Calculated properties

[DFT (PBE)] orthorhombic Rh3Li in Imm2, No. 44: V/N = 13.6 Å³/atom
[DFT (r2SCAN)] cubic Al2NiTc in Fm-3m, No. 225: V/N = 12.8 Å³/atom
[r2SCAN+rVV10] tetragonal PdCs2Se4 in I-42d, No. 122: V/N = 33.2 Å³/atom
[hybrid DFT (HSE06)] Hg2SiO4 in I41/a: V/N = 18.4 Å³/atom
[r2SCAN+U+rVV10] orthorhombic MoFeO4Br in Imm2, No. 44: V/N = 18.1 Å³/atom
[r2SCAN+U] Fe3O4F in P-1: V/N = 11.4 Å³/atom
[DFT (PBE)] monoclinic In3TlS5 in C2/m, No. 12: V/N = 25.2 Å³/atom [observed: volume 23.56 Å³/atom (diffraction)]
[DFT (r2SCAN)] orthorhombic LuFeO3 in Pnma: V/N = 10.9 Å³/atom [observed: volume 10.94 Å³/atom (diffraction)]
[DFT (r2SCAN)] orthorhombic Hg3Ca7N2 in Cmmm, No. 65: V/N = 23.8 Å³/atom
[r2SCAN+rVV10] K2ReN3 in Cmcm: V/N = 16.4 Å³/atom
[DFT (r2SCAN)] orthorhombic AlScSi in Cmcm, No. 63: V/N = 17.2 Å³/atom
[DFT (r2SCAN)] tetragonal ZrScGe in P4/nmm, No. 129: V/N = 20.9 Å³/atom
[hybrid DFT (HSE06)] orthorhombic silver tantalate in Pnma, No. 62: V/N = 12.2 Å³/atom [observed: AgTaO3 (R3c): volume 12.10 Å³/atom (diffraction)]
[PBE+D3] tetragonal carbon tet in I-42m, No. 121: V/N = 26.2 Å³/atom
[r2SCAN+rVV10] orthorhombic Nd(OH)3·H2O in Pnma, No. 62: V/N = 9.0 Å³/atom
[DFT (r2SCAN)] tetragonal SnSrBa in P4/nmm, No. 129: V/N = 42.7 Å³/atom
[DFT (r2SCAN)] monoclinic RhCaF7 in P21, No. 4: V/N = 14.6 Å³/atom
[r2SCAN+rVV10] monoclinic CrKRbBr4 in P21, No. 4: V/N = 32.7 Å³/atom
[r2SCAN+U] triclinic Mn3Cu3Ca2O12 in P-1, No. 2: V/N = 11.8 Å³/atom
[r2SCAN+D3] rhombohedral Al2Lu2C3 in R-3m, No. 166: V/N = 12.9 Å³/atom
[r2SCAN+rVV10] hexagonal Tl2ZrB2O6 in P63, No. 173: V/N = 15.1 Å³/atom
[DFT (r2SCAN)] C49 titanium disilicide in Cmcm, No. 63: V/N = 14.2 Å³/atom [observed: TiSi2 (Fddd): volume 14.14 Å³/atom (diffraction)]
[r2SCAN+rVV10] hexagonal Re3CsTe3 in P63/m, No. 176: V/N = 28.2 Å³/atom
[DFT (r2SCAN)] cubic ThCs2TeO6 in Fm-3m, No. 225: V/N = 16.1 Å³/atom